HfZrRh [P4/nmm] was studied in DFT-r2SCAN, where its volume equals 18.9 Å³ per atom.

Cs$_{2}$F$_{6}$In [P6$_{3}$mc] was studied in DFT-r2SCAN, where its volume equals 20.1 Å³ per atom.

Within DFT-r2SCAN, CHfSnTi [P$\bar{6}$m2] is found to have a volume of 16.1 Å³ per atom.

Within DFT-r2SCAN, Li$_{2}$S$_{3}$Th [C2/m] is found to have a volume of 21.4 Å³ per atom.

C20H16Cu2N4O21V8 [P-1] was studied in r2SCAN+rVV10, where its volume equals 11.2 Å³ per atom.

Within r2SCAN+rVV10, EuThTe6 [Amm2] is found to have a volume of 31.5 Å³ per atom.

Be$_{2}$F$_{8}$InRb [C2/m] was studied in DFT-r2SCAN, where its volume equals 15.1 Å³ per atom.

Within DFT-r2SCAN, CaLaGa2 [Fm-3m] is found to have a volume of 25.7 Å³ per atom.

O$_{5}$Pd$_{2}$Y$_{2}$ [P4$_{2}$/m] was studied in DFT-r2SCAN, where its volume equals 12.4 Å³ per atom.

Within r2SCAN+rVV10, BiGaSr$_{3}$ [C2/m] is found to have a volume of 37.0 Å³ per atom.

PtRhSr$_{4}$ [C2/c] was studied in DFT-r2SCAN, where its volume equals 32.4 Å³ per atom.

Within r2SCAN+U, KNiAsO$_{4}$·H$_{2}$O [Pmn2$_{1}$] is found to have a volume of 11.5 Å³ per atom.

O$_{2}$Y [P$\bar{1}$] was studied in DFT-r2SCAN, where its volume equals 13.5 Å³ per atom. As measured, O2Y (P21/c) has a volume of 17.16 Å³/atom (diffraction).

Within r2SCAN+U, Cs2KCu2F7 [I4/mmm] is found to have a volume of 16.4 Å³ per atom.

Within DFT-r2SCAN, Fr4KF5 [I4/m] is found to have a volume of 27.2 Å³ per atom.

Al$_{2}$Ba$_{2}$LaSb$_{4}$ [C2/m] was studied in r2SCAN+rVV10, where its volume equals 33.0 Å³ per atom.

MnO$_{4}$Ti [Cccm] was studied in r2SCAN+U, where its volume equals 10.9 Å³ per atom.

K$_{2}$PmPuTe$_{4}$ [P2/m] was studied in r2SCAN+rVV10, where its volume equals 36.5 Å³ per atom.

Ba$_{5}$Sn$_{3}$ [I4/mcm] was studied in DFT-r2SCAN, where its volume equals 44.2 Å³ per atom. When it is measured, the volume is 42.66 Å³/atom (diffraction).

NiPtRh [I4mm] was studied in DFT-r2SCAN, where its volume equals 13.4 Å³ per atom.

Within DFT-r2SCAN, Hf6ZrAl [Amm2] is found to have a volume of 21.5 Å³ per atom.

Within DFT-r2SCAN, AuY$_{6}$Zn$_{5}$ [Cmmm] is found to have a volume of 22.7 Å³ per atom.

Within r2SCAN+rVV10, Pd3VSe4 [P-43m] is found to have a volume of 24.1 Å³ per atom.

Within DFT-r2SCAN, Zr2Pd5Pt [Pbam] is found to have a volume of 16.0 Å³ per atom.